Computed values

Formula; Space group; Case; measured; Method; Remark; Result
trigonal Sn6O; P-31m; -; -; GFN1-xTB (tight binding); -; cell volume per atom 18.1 Å³ per atom
monoclinic ordered In2S2.5Se0.5; C2; -; -; PW91; doubtful: the gap is so narrow that the bands may be crossed or inverted; calculated minimum vertical band gap 0.135 eV
orthorhombic ordered Hf0.6Zr0.4N; Immm; -; -; DFT-PBE; -; cell volume per atom 11.9 Å³ per atom
Ga5P2As2Sb; I-4m2; +1.2% biaxial strain in the (001) plane; -; GFN1-xTB (tight binding); -; "strain energy 1.884 meV atom⁻¹; mean in-plane normal stress in the tension-positive convention 1.013 GPa"
trigonal ordered Hg0.25Zn0.75S; P3m1; -; -; DFT-PBE; -; "a 3.928 Å; c 13.03 Å; ρ_calc 5.009 g/cm^3; average nearest-neighbor distance 2.382 Å; minimum first-shell coordination distance d_min of Hg 2.542 Å; maximum first-shell bond length around mercury 2.547 Å"
cubic ordered Mg0.25Zn0.75O; P-43m; -1.5% uniaxial strain along [001]; -; DFT-PBE; -; "ρ_calc 4.800 g/cm^3; average nearest-neighbor distance 1.990 Å; minimum first-shell coordination distance d_min of Zn 2.005 Å; maximum first-shell bond length around zinc 2.005 Å; mean strain normal to the load axis 0.635 %"
Y2O3; R-3c; -; Y2O3 (Ia-3): static permittivity 15 (approximate value); DFT-PBE; -; static dielectric constant ε0 16.8
tetragonal ordered Mo0.5W0.5Se3; P4mm; -; -; DFT-PBEsol; -; ΔEf 0.20 eV/atom
L12 HfRh3; -; -; Debye temperature 400 K (Cu3Au type, calorimetric, annealed 3 h at 1700 °C, low-temperature specific heat); DFT-PBE; -; "elastic modulus C44 148.0 GPa; Poisson's ratio (Hill) 0.276; vL (polycrystal) 5.325 km s⁻¹; polycrystalline shear wave velocity 2.963 km s⁻¹; Debye temperature from elastic wave velocities 394.5 K"
tetragonal ordered Sn0.5Ge0.5C7; P-4m2; +1% biaxial strain in the (001) plane, other dimensions held; -; DFT-PBE; -; static dielectric constant ε0 8.0
hexagonal Pd2Pt2GeSi; P-6m2; -; -; MACE-MPA-0 (machine-learned potential); -; cell volume per atom 14.9 Å³ per atom
rhombohedral ordered Sc0.75In0.25N; R-3m; +1.5% uniaxial strain along [1-100]; -; CHGNet 0.3.0 (machine-learned potential); -; cell volume per atom 11.9 Å³ per atom
MgCdW2O6; Pmn21; -3.6% biaxial strain in the (010) plane; -; DFT-PBEsol; -; mean in-plane normal stress in the tension-positive convention -10.79 GPa
orthorhombic GeZrO3; Amm2; -; -; DFT-PBEsol; -; calculated band-gap energy 2.37 eV
orthorhombic GaBAsSb; Pmm2; -; -; DFT (LDA); doubtful; electronic density of states near the Fermi level (within about 0.2 eV) 0.056 states/eV per atom
WZ AlAs; -; on the lattice of GaAs; unstrained AlAs (zinc blende, F-43m): highest zone-centre phonon 363 cm⁻¹ (Raman); DFT-PBEsol; without LO-TO splitting; maximum zone-center phonon frequency (no LO-TO splitting) 362 cm⁻¹